SevenNet-0 (machine-learned potential) run on SnTi2CaO6 (space group Fm-3m, no. 225) finished: formation energy = -2.67 eV per atom
r2SCAN run on K4HI3 (space group P4/mmm) finished: computed band gap = 3.87 eV
PBE run on Ni2PAsS2 (space group P21), -1% biaxial strain in the (001) plane finished: density of states within about 0.4 eV of the Fermi level = 0.504 states/eV per atom, energy relative to the unstrained cell = 2.290 meV/atom, mean in-plane stress, positive in tension = -2.418 GPa
PBEsol run on wurtzite aluminum antimonide, -1.5% equibiaxial strain in (0001) finished: energy relative to the unstrained cell = 5.109 meV/atom, mean in-plane stress, positive in tension = -1.869 GPa
SevenNet-l3i5 (machine-learned potential) run on ordered MnSe0.5Te0.5 (space group P-6m2, no. 187), under uniaxial strain of -1.2% in the [0001] direction finished: energy relative to the unstrained cell = 0.196 meV/atom, uniaxial stress, positive in tension = -0.232 GPa
r2SCAN run on As (space group Pm-3m) finished: elastic constant C44 = 34.39 GPa, Poisson's ratio (Hill average) = 0.275, longitudinal speed of sound in a polycrystal = 4.946 km/s, transverse speed of sound in a polycrystal = 2.754 km/s, elastic Debye temperature = 337.9 K; vs lab value: As (R-3m): Debye temperature 291 K
PBEsol run on InAlN2 (space group R3m) finished: lattice constant a = 3.301 Å, lattice constant c = 16.39 Å, density = 5.468 g/cm³, mean distance to the nearest neighbour = 1.951 Å
r2SCAN run on CeIr5 (space group P6/mmm) finished: formation energy = -0.38 eV per atom
PBE run on C54 Al2Ru finished: lattice constant a = 4.737 Å, lattice constant b = 8.053 Å, lattice constant c = 8.836 Å, density = 6.110 g/cm³, mean distance to the nearest neighbour = 2.586 Å; vs lab value: a = 8.011, b = 4.716, c = 8.788 Å (orthorhombic TiSi2 type, ceramic, powder XRD, on the paper's own axes), density 6.206 g/cm³ (X-ray)
PBE run on ordered PbS0.5Se0.5 (space group P4/mmm, no. 123), at p = 4 GPa (remark: doubtful: the gap is so narrow that the bands may be crossed or inverted) finished: computed smallest direct gap = 0.099 eV; vs lab value: PbS0.5Se0.5 (alloy, Fm-3m) at ambient pressure: band gap 0.33 eV (300 K)
PBE+D3(BJ) run on ZnGeN2 (zinc germanium nitride) (space group R-3m, no. 166) finished: hole mass (harmonic mean over directions) = 0.643 m_e
r2SCAN run on MnNaK3Cl6 (space group R-3c, no. 167), alternating spin-up and spin-down (0001) planes finished: largest spin moment on one atom = 4.479 μB
PBEsol run on ferroelectric orthorhombic hafnium oxide, at p = 7.5 GPa finished: hole mass (harmonic mean over directions) = 2.066 m_e
vdW-DF-C09 run on Al2ScLaO6 (space group P-3m1, no. 164), in the unit cell of LaYAl2O6 finished: computed band gap = 3.09 eV
r²SCAN+D3(BJ) run on NaCdSb (space group Pnma), +1.2% biaxial strain in the (100) plane finished: volume = 26.6 Å³ per atom
PBEsol run on CuAl2 (space group I4/mmm, no. 139), at p = 12 GPa finished: density of states within about 0.2 eV of the Fermi level = 0.360 states/eV per atom